Calculated properties

[HSE06] MnCoGe (P63/mmc), -2.25% uniaxial strain along [11-20], other dimensions held: magnetic moment = 1.54 μB per atom; vs experimental value: unstrained MnCoGe (P63/mmc): net moment = 0.927 μB/atom
[MS-PBEl] monoclinic RhAgP2O8 (C2/m), +3% biaxial strain parallel to (001), zero out-of-plane strain: N(E) within ~0.4 eV of EF = 0.446 states/eV per atom, near-EF spin polarization = -18.05 %, largest atomic spin magnetic moment = 0.431 μ_B
[r²SCAN] orthorhombic titanium molybdenum germanide (Ti2MoGe6) (C222): θD from the mean sound velocity = 508.5 K
[PBEsol] Mo6SnSi (P4/mmm): K0 = 240 GPa
[HSE06] tetragonal Co-Cu compound CoCu3 (P4/nmm) (remark: doubtful: it includes the strain energy of another functional's geometry): formation energy = 0.04 eV per atom
[HISS] monoclinic C18H8N4Te2 (C2/m), +2% (001) biaxial strain: computed energy gap = 0.00 eV
[PBEsol] orthorhombic Ti-Ta-Rh-Pt compound TiTaRh5Pt (Pmm2): N(E) within ~0.2 eV of EF = 0.548 states/eV per atom, polycrystalline shear modulus in the Voigt-Reuss-Hill approximation = 161.0 GPa, Young's modulus E in the Hill approximation = 405.0 GPa, Poisson's ratio νH in the Hill approximation = 0.258, longitudinal sound speed in the polycrystalline material = 5.982 km/s, polycrystalline transverse sound velocity = 3.417 km/s
[r²SCAN] Ti3VRu2Si4 (Amm2), +3% uniaxial strain along [010], other dimensions held: N(E) within ~0.2 eV of EF = 0.574 states/eV per atom, near-EF spin polarization = -9.22 %, largest atomic spin magnetic moment = 1.413 μ_B, strain energy = 14.30 meV/atom, axial stress under uniaxial loading (tensile positive) = 10.39 GPa
[ωB97X] trigonal barium europium antimonide (Ba2EuSb2) (P-3m1): largest atomic spin magnetic moment = 6.761 μ_B
[r2SCAN+rVV10] trigonal CaPdPO6 (P312), -1.2% (0001) biaxial strain: strain energy = 4.019 meV/atom, ⟨σ∥⟩ (tension positive) = -4.462 GPa
[r²SCAN] orthorhombic Ba-Ga-Bi compound Ba2GaBi2 (Cmc21): computed energy gap = 0.00 eV
[HSE06] Zr2GaB (R-3m) (remark: doubtful: it includes the strain energy of another functional's geometry): formation energy = -0.55 eV per atom
[BEEF-vdW] monoclinic magnesium tin zinc telluride (MgSn2ZnTe4) (P2/m): K0 = 40 GPa
[PBEsol] Rh4AuMg3 (I41/amd): formation energy = -0.26 eV per atom
[PET-MAD-S 1.6 (machine-learned potential)] orthorhombic InAl3AsSb3 (Pmm2): formation energy = -0.30 eV per atom
[PET-OMat-S (machine-learned potential)] Ni3Cu5 (P4mm) (remark: without LO-TO splitting): highest Γ-point phonon frequency = 272 cm^-1
[SevenNet-l3i5 (machine-learned potential)] α-Bi2O3 (P21/c), +3% (001) biaxial strain: mean atomic volume = 17.9 Å³/atom; vs experimental value: unstrained Bi2O3 (P21/c): volume = 16.51 Å³/atom (diffraction)
[r²SCAN] orthorhombic Pb4O2TeSe (Amm2): median of the optical transition energies = 3.076 eV
[HSE06] orthorhombic Nb-Pd compound NbPd2 (Immm): N(E) within ~0.2 eV of EF = 0.451 states/eV per atom, average vF = 7.400 10⁵ m/s
[r²SCAN] rhombohedral Rh-Pt compound Rh2Pt3 (R-3m): formation energy = -0.01 eV per atom
[MACE-MPA-0 (machine-learned potential)] trigonal Nb-Ir-Ru compound Nb2Ir3Ru3 (P-3m1): K0 = 317 GPa
[PET-OMat-S (machine-learned potential)] tetragonal cadmium tin selenide (Cd4SnSe5) (I4/mmm), uniaxial [110] strain of +1.5%: mean atomic volume = 24.7 Å³/atom
[PET-OMat-S (machine-learned potential)] Co2AlCu (P4mm): elastic constant C44 = 130.4 GPa, Poisson's ratio νH in the Hill approximation = 0.336, longitudinal sound speed in the polycrystalline material = 5.622 km/s, polycrystalline transverse sound velocity = 2.795 km/s, θD from the mean sound velocity = 410.3 K
[PET-OMAD-S (machine-learned potential)] orthorhombic Mg2Cd3S4Se (Imm2): mean atomic volume = 24.5 Å³/atom
[PBEsol] monoclinic hafnium vanadium molybdenum carbide (Hf3VMoC5) (Cm), in the Ti3VMoC5 lattice: N(E) within ~0.2 eV of EF = 0.276 states/eV per atom
[LDA] tetragonal Zr-Tl-Al compound ZrTlAl2 (P4/mmm): lowest zone-centre optic mode frequency (negative when imaginary) = 96.72 cm^-1
[LDA] cubic manganese cobalt silicide (MnCo2Si) (Fm-3m), in the MnRh2Si lattice: computed energy gap = 0.00 eV; vs experimental value: unstrained MnCo2Si (full-Heusler, Fm-3m): band gap = 0 eV (metallic, no gap)
[PBEsol+DMFT] orthorhombic Ta-Ni compound TaNi3 (Pmmn): largest persistent d-electron local moment in the paramagnet = 0.058 μ_B, maximum instantaneous local moment of a d shell = 1.036 μ_B, m*/m_band = 1.262
[rVV10] orthorhombic tantalum niobium tungsten selenide (TaNb2WSe8) (Pmm2): K0 = 47 GPa
[WC] orthorhombic Mg-Pt-Rh compound Mg4PtRh (Cmmm) (remark: doubtful: it includes the strain energy of another functional's geometry): formation energy = -0.50 eV per atom
[r²SCAN] Ba2Bi2O7 (C2/m), -1.2% biaxial strain in the (010) plane: average electron effective mass = 0.62 m_0
[BLYP] orthorhombic titanium niobium nitride (Ti2NbN3) (Immm): N(E) within ~0.2 eV of EF = 0.446 states/eV per atom